Calculated properties

tetragonal SrPbZr2O6 (space group P4/mmm, tetragonal)
functional: DFT-PBEsol
remark: doubtful
effective mass of electrons: 0.82 m_0

HfGe2SiO8 (space group Pm), on the lattice of HfSn2SiO8
functional: DFT-r2SCAN
effective mass of electrons: 0.27 m_0

rhombohedral HfSi5N8 (space group R-3m, rhombohedral)
functional: DFT-PBE
effective mass of electrons: 0.45 m_0

Na3H6TaO7 (space group R3), +0.8% biaxial strain in the (0001) plane
functional: DFT-PBEsol
effective mass of electrons: 0.53 m_0

rhombohedral In3Al4P3As4 (space group R3m, rhombohedral)
functional: DFT-PBE
effective mass of electrons: 0.09 m_0

trigonal ordered ZnTe0.25S0.25Se0.5 (space group P3m1, trigonal), +1% biaxial strain in the (0001) plane
functional: DFT-r2SCAN
effective mass of electrons: 0.15 m_0

BaHI (space group P4/nmm), +2.25% shear strain between [100] and [001]
functional: LDA (VWN)
effective mass of electrons: 0.45 m_0

KLaTiO4 (space group P4/nmm)
functional: DFT-r2SCAN
effective mass of electrons: 0.88 m_0

trigonal Cs2PtC2 (space group P-3m1, trigonal)
functional: DFT-PBEsol
effective mass of electrons: 0.31 m_0

monoclinic ordered In0.375Ga0.625P (space group Pm, monoclinic)
functional: vdW-DF-C09
effective mass of electrons: 0.14 m_0

tetragonal Ba2HfPbO6 (space group P4/mmm, tetragonal), -1.2% uniaxial strain along [001]
functional: r²SCAN+SOC
effective mass of electrons: 0.23 m_0

alpha-sodium molybdate, +1% uniaxial strain along [001], other dimensions held
functional: DFT-r2SCAN
remark: doubtful
effective mass of electrons: 4.87 m_0

tetragonal La2CrO6 (space group I-42m, tetragonal), -0.5% biaxial strain in the (001) plane
functional: WC
effective mass of electrons: 1.37 m_0

tetragonal ordered Cd0.5Zn0.5Te (space group P-4m2, tetragonal), +0.8% uniaxial strain along [001]
functional: DFT-PBE
effective mass of electrons: 0.06 m_0

rhombohedral Ba2OTe (space group R-3m, rhombohedral)
functional: DFT-PBE
effective mass of electrons: 0.42 m_0

trigonal BeCd3S2Se2 (space group P3m1, trigonal), -0.5% biaxial strain in the (11-20) plane
functional: DFT-PBEsol
effective mass of electrons: 0.13 m_0

hexagonal La2ScAlO6 (space group P-6m2, hexagonal)
functional: DFT-PBEsol
effective mass of electrons: 1.03 m_0

cubic PbSnHfTiO6 (space group F-43m, cubic)
functional: DFT-PBE
remark: doubtful
effective mass of electrons: 0.26 m_0

trigonal SnSi5C6 (space group P3m1, trigonal), -2.4% biaxial strain in the (0001) plane
functional: GFN1-xTB (tight binding)
effective mass of electrons: 0.88 m_0

cubic TiCoBi (space group F-43m, cubic), on the lattice of ZrCoBi
functional: DFT-r2SCAN
remark: doubtful
effective mass of electrons: 1.22 m_0

Si (space group C2/m), +1.2% uniaxial strain along [100]
functional: DFT-PBE
remark: doubtful
effective mass of electrons: 0.30 m_0
observed: unstrained Si (Fd-3m): electron mass 0.26 mₑ (a conductivity mass)

tetragonal YSc2AlN4 (space group I-4m2, tetragonal)
functional: DFT-r2SCAN
effective mass of electrons: 0.29 m_0

monoclinic ordered MgS0.75Te0.25 (space group Pm, monoclinic), +2.25% uniaxial strain along [010]
functional: PW91
effective mass of electrons: 0.23 m_0

tetragonal ordered Hf0.4Zr0.6O2 (space group I4/mmm, tetragonal)
functional: DFT-r2SCAN
effective mass of electrons: 0.84 m_0